[MACE-MPA-0 (machine-learned potential)] NiPt2RhMo4 in No. 38: heat of formation = -0.1 eV/atom
[HSE06] Sn2HgZnS4 in R3m: volume per atom = 28 Å3/atom
[HSE06] AgLaCa in No. 107: calculated VBM–CBM gap = 0.0 eV
[HSE06] Pd3Au in No. 65: DOS near EF (about ±0.2 eV) = 0.970 states/eV per atom, Fermi velocity averaged over the Fermi surface = 3.636 10⁵ m/s
[HSE06+D3(BJ)] BiSc2SbTe6 in No. 8: calculated Eg^dir = 1.012 eV, hole effective mass (harmonic mean over directions) = 0.449 m₀
[PBEsol] Cd4Mg4Te3SSe4 in No. 1, on the lattice of Mg4Pb4Te3SSe4: calculated Eg^dir = 0.760 eV
[r²SCAN] ZnCa in No. 221 (remark: doubtful): relative energy vs. the Cmcm polymorph = 26.53 meV/atom
[PBEsol] V4MgCaO10 in No. 38: magnetization M = 0.2 Bohr magnetons per atom
[r²SCAN] MnIr in No. 123: volume per atom = 14 Å3/atom; vs measured: volume 13.53 Å³/atom (diffraction)
[LDA] Pb2AuSrGe in No. 107: DOS near EF (about ±0.2 eV) = 0.432 states/eV per atom
[r²SCAN] BiCdCsBr6 in No. 149 (remark: doubtful): electron band mass = 1.31 m₀
[PBE] ordered Hf0.5Zr1.5Co in No. 227: calculated Eg sampled on the k-grid (possibly larger than the full-zone gap, set to 0 when less than 0.1 eV) = 0.00 eV
[HSE06] Cu7Rh2 in No. 69: heat of formation = 0.0 eV/atom
[GFN1-xTB (tight binding)] orthorhombic Bi2Se3 in Pnma, -0.75% biaxial strain in the (001) plane (remark: doubtful: it relaxed to a cell whose proportions differ from the given one's by over 8%): volume per atom = 25 Å3/atom; vs measured: unstrained Bi2Se3 (Pnma): volume 28.11 Å³/atom (diffraction)
[MACE-MPA-0 (machine-learned potential)] TiHfSi in No. 129: Hill-averaged shear modulus GH = 57.76 GPa, Hill Young's modulus EH = 151.6 GPa, elastic constant C11 = 167.1 GPa, elastic constant C12 = 127.7 GPa, elastic constant C13 = 80.13 GPa, elastic constant C33 = 319.7 GPa
[r2SCAN+D3(BJ)] rhombohedral bismuth(III) telluride, +2.4% uniaxial strain along [0001]: calculated VBM–CBM gap = 0.9 eV; vs measured: unstrained Bi2Te3 (R-3m): band gap 0.14 eV (298 K, indirect)
[PBEsol] Fe3Sn2Ge in P6/mmm, spins parallel (remark: doubtful): spin polarization around the Fermi energy = -37.11 %
[HSE06] PbNi5Si in No. 123, on the lattice of Ni5GeSi: DOS near EF (about ±0.2 eV) = 0.124 states/eV per atom
[HSE06] Ga3MnSr in No. 221: magnetization M = 0.0 Bohr magnetons per atom
[PBEsol] ZnIr2Fe in No. 166, spins up-up-down-down: magnetization M = 0.0 Bohr magnetons per atom
[r²SCAN] W2ZrTiC4 in No. 10: DOS near EF (about ±0.2 eV) = 0.283 states/eV per atom, Hill-averaged shear modulus GH = 217.7 GPa, Hill Young's modulus EH = 529.8 GPa, polycrystalline Poisson's ratio ν (Hill average) = 0.217, polycrystalline P-wave velocity = 7.538 km s⁻¹, transverse sound velocity vt of the polycrystalline aggregate = 4.534 km s⁻¹
[LDA] Cu2BeI4 in No. 121: volume per atom = 27 Å3/atom
[SevenNet-0 (machine-learned potential)] NbTi2CrN4 in No. 160: volume per atom = 10 Å3/atom
[HSE06] Al3Cd2 in No. 164: DOS near EF (about ±0.2 eV) = 0.366 states/eV per atom
[rVV10] C6H12As2O8 in No. 2: heat of formation = -0.6 eV/atom
[r²SCAN] Au2KP in No. 122, -1.5% biaxial strain in the (001) plane (remark: doubtful): electron band mass = 0.38 m₀
[rVV10] C2H18CdN2O12S2 in P-1, at 1.5 GPa: calculated Eg^dir = 4.717 eV
[PBEsol] AlCu2Rh2Ti3 in No. 25: R(589 nm) = 55.20 %, index of refraction at 589 nm = 3.069, extinction coefficient k at 589 nm = 3.293, index of refraction at 193 nm = 1.300, extinction coefficient k at 193 nm = 2.038
[GLLB-SC] fluorotribromomethane in No. 62, at 3 GPa (remark: doubtful): electron band mass = 3.08 m₀
[r²SCAN] Sc2SiSe in R-3m, +1.5% uniaxial strain along [11-20]: DOS near EF (about ±0.2 eV) = 0.177 states/eV per atom, Fermi velocity averaged over the Fermi surface = 5.478 10⁵ m/s, strain energy per atom = 1.426 meV/atom, uniaxial stress (tension positive) = 1.549 GPa
[r2SCAN+D3(BJ)] ordered TiS0.8Se1.2 in No. 12: mass per unit volume = 4.489 g/cm³, average nearest-neighbor distance = 2.461 Å, cell parameter a = 13.33 Å, lattice parameter b = 3.479 Å, lattice constant c = 13.43 Å, β angle of the conventional unit cell = 90.93 °
[PET-OMat-S (machine-learned potential)] HfTi3Si2 in Fmm2: Hill-averaged shear modulus GH = 93.80 GPa, Hill Young's modulus EH = 229.2 GPa, polycrystalline Poisson's ratio ν (Hill average) = 0.222, polycrystalline P-wave velocity = 6.426 km s⁻¹, transverse sound velocity vt of the polycrystalline aggregate = 3.841 km s⁻¹, Debye temperature from elastic constants = 497.4 K